Calculated properties

Calculations on Au1 O2 [#227] with DFT-r2SCAN yield an a-axis length of 9.205 Å, a crystallographic density D_x of 7.799 g cm⁻³, a mean nearest-neighbor separation of 2.101 Å and a shortest interatomic distance involving Au of 2.101 Å.

With PBE+U, we obtain for double perovskite Ba2MnMoO6 an a-axis length of 8.271 Å. In experiments on it, a = 8.163 Å (1.5 K, high-resolution neutron powder diffraction).

With DFT-PBEsol, we obtain for CaAgZn [C2/m] (+1.5% biaxial strain in the (001) plane) an a-axis length of 10.71 Å, a cell length b of 4.620 Å, a lattice parameter c of 7.212 Å, a crystallographic density D_x of 5.497 g cm⁻³, a mean nearest-neighbor separation of 2.784 Å and a distance from calcium to the closest atom in its first coordination shell of 3.104 Å.

Calculations on Fe1 Mn2 O3 [#164] with DFT-PBE yield an a-axis length of 3.117 Å, a lattice parameter c of 7.541 Å, a crystallographic density D_x of 5.595 g cm⁻³ and a mean nearest-neighbor separation of 2.194 Å.

Calculations on Mo1 Se6 Sn2 [#12] with rVV10 (remark: not the ground state) yield an a-axis length of 20.89 Å, a cell length b of 3.745 Å, a lattice parameter c of 5.846 Å, a crystallographic density D_x of 5.863 g cm⁻³, a mean nearest-neighbor separation of 2.655 Å and an angle between the a and c axes of the conventional cell of 91.90 degrees.

With DFT-PBE, we obtain for Cd7 S6 Se1 [#160] (-0.5% biaxial strain in the (0001) plane) an a-axis length of 4.199 Å, a lattice parameter c of 72.73 Å, a crystallographic density D_x of 4.746 g cm⁻³, a mean nearest-neighbor separation of 2.572 Å, a distance from cadmium to the closest atom in its first coordination shell of 2.560 Å and a maximum first-shell bond length around cadmium of 2.676 Å.

Calculations on Nb1 S4 W1 [#8] (+2.4% biaxial strain in the (100) plane) with PBE+D3(BJ) yield an a-axis length of 11.83 Å, a cell length b of 3.308 Å, a lattice parameter c of 5.746 Å, a crystallographic density D_x of 6.064 g cm⁻³, a mean nearest-neighbor separation of 2.431 Å and a distance from sulfur to the closest atom in its first coordination shell of 2.418 Å.

Calculations on Mg2 Sc1 Ta1 [#25] (+1.6% biaxial strain in the (001) plane) with DFT-PBEsol yield an a-axis length of 2.948 Å, a cell length b of 5.360 Å, a lattice parameter c of 5.181 Å, a crystallographic density D_x of 5.569 g cm⁻³, a mean nearest-neighbor separation of 2.928 Å and a distance from scandium to the closest atom in its first coordination shell of 2.948 Å.

With DFT-PBEsol, we obtain for Hf2CdP2 [P4mm] (at 10 GPa) an a-axis length of 4.220 Å, a lattice parameter c of 5.847 Å, a crystallographic density D_x of 8.473 g cm⁻³, a mean nearest-neighbor separation of 2.471 Å and an average distance from the Hf site to its 4 nearest neighbors of 2.544 Å.

Calculations on C6 Nb2 Ta1 V3 [#174] with DFT-PBEsol yield an a-axis length of 5.143 Å, a lattice parameter c of 5.793 Å, a crystallographic density D_x of 7.403 g cm⁻³ and a mean nearest-neighbor separation of 2.039 Å.

With DFT-r2SCAN, we obtain for Na2 O11 Sb4 [#167] an a-axis length of 6.235 Å, a lattice parameter c of 35.65 Å, a crystallographic density D_x of 5.884 g cm⁻³, a mean nearest-neighbor separation of 2.034 Å, a distance from antimony to the closest atom in its first coordination shell of 1.960 Å and a maximum first-shell bond length around antimony of 2.034 Å.

Calculations on PbTi2SnO6 [P4/mmm] (at 1.5 GPa) with DFT-PBEsol yield an a-axis length of 3.902 Å, a lattice parameter c of 7.802 Å, a crystallographic density D_x of 7.238 g cm⁻³ and a mean nearest-neighbor separation of 2.109 Å.

With DFT-PBEsol, we obtain for Ti4CN3 [C2/m] (-0.8% uniaxial strain along [100]) an a-axis length of 9.840 Å, a cell length b of 2.994 Å, a lattice parameter c of 5.182 Å, a crystallographic density D_x of 5.423 g cm⁻³, a mean nearest-neighbor separation of 2.102 Å and a distance from titanium to the closest atom in its first coordination shell of 2.099 Å.

With DFT-PBEsol, we obtain for Cl6 Cs2 Ga1 Li1 [#225] (at 4 GPa) an a-axis length of 9.657 Å, a crystallographic density D_x of 4.094 g cm⁻³, a mean nearest-neighbor separation of 2.579 Å and an average distance from the Ga site to its 6 nearest neighbors of 2.355 Å.

Calculations on TiSiC2 [P63mc] (+1.6% uniaxial strain along [0001]) with DFT-PBEsol yield an a-axis length of 3.212 Å, a lattice parameter c of 10.45 Å, a crystallographic density D_x of 3.554 g cm⁻³, a mean nearest-neighbor separation of 1.922 Å, a distance from carbon to the closest atom in its first coordination shell of 1.891 Å and a maximum first-shell bond length around carbon of 2.117 Å.

Calculations on quartz (SiO2) [#152] (-1% biaxial strain in the (0001) plane) with DFT-PBE yield an a-axis length of 4.972 Å, a lattice parameter c of 5.531 Å, a crystallographic density D_x of 2.527 g cm⁻³, a mean nearest-neighbor separation of 1.635 Å, a distance from oxygen to the closest atom in its first coordination shell of 1.635 Å and a maximum first-shell bond length around oxygen of 1.639 Å. In the lab, unstrained SiO2 (α-quartz, P3121) shows a = 4.91, c = 5.4 Å. In the lab, unstrained SiO2 (β-quartz (low-temperature, trigonal), P3121) shows a density of 2.65 g/cm³ (298 K).

With DFT-PBE, we obtain for NbFeSb [F-43m] an a-axis length of 5.958 Å, a crystallographic density D_x of 8.495 g cm⁻³ and a mean nearest-neighbor separation of 2.580 Å. Experimentally, it has a = 5.953 Å (polycrystal, X-ray diffraction).

Calculations on ordered Hf0.375Ti0.625N [#10] (+2% biaxial strain in the (001) plane) with DFT-r2SCAN yield an a-axis length of 5.458 Å, a cell length b of 3.150 Å, a lattice parameter c of 10.03 Å, a crystallographic density D_x of 8.677 g cm⁻³, a mean nearest-neighbor separation of 2.168 Å and a distance from titanium to the closest atom in its first coordination shell of 2.126 Å.

With PBE+U, we obtain for K2 Nb4 Ni2 O13 [#12] an a-axis length of 15.90 Å, a cell length b of 3.958 Å, a lattice parameter c of 9.610 Å and an angle between the a and c axes of the conventional cell of 99.50 degrees.

Calculations on Bi1 Sn1 [#64] (-2.25% uniaxial strain along [010]) with DFT-PBE yield an a-axis length of 11.49 Å, a cell length b of 6.338 Å, a lattice parameter c of 6.602 Å, a crystallographic density D_x of 9.053 g cm⁻³, a mean nearest-neighbor separation of 3.219 Å and a distance from tin to the closest atom in its first coordination shell of 3.114 Å.

Calculations on AuAlSbCl [R3m] (at 1.5 GPa) with DFT-PBE yield an a-axis length of 4.050 Å, a crystallographic density D_x of 6.569 g cm⁻³, a mean nearest-neighbor separation of 2.737 Å and an average distance from the Al site to its 6 nearest neighbors of 2.796 Å.

Calculations on O2 Ti1 [#154] with DFT-r2SCAN yield an a-axis length of 5.720 Å, a lattice parameter c of 6.285 Å, a crystallographic density D_x of 2.234 g cm⁻³, a mean nearest-neighbor separation of 1.812 Å, a distance from titanium to the closest atom in its first coordination shell of 1.812 Å and a maximum first-shell bond length around titanium of 1.812 Å. In experiments on O2 Ti1 (rutile, P42/mnm), the density is 4.2 g/cm³ (293 K).

With DFT (LDA), we obtain for Ba2ZrTiO6 [Fm-3m] an a-axis length of 8.090 Å, a crystallographic density D_x of 6.394 g cm⁻³, a mean nearest-neighbor separation of 2.154 Å, a distance from oxygen to the closest atom in its first coordination shell of 1.963 Å and a maximum first-shell bond length around oxygen of 2.082 Å.

With DFT-PBEsol, we obtain for ordered ZnSe0.5S0.25Te0.25 [#6] (-0.75% biaxial strain in the (010) plane) an a-axis length of 6.886 Å, a cell length b of 4.038 Å, a lattice parameter c of 6.890 Å, a crystallographic density D_x of 5.319 g cm⁻³, a mean nearest-neighbor separation of 2.399 Å and a distance from sulfur to the closest atom in its first coordination shell of 2.317 Å.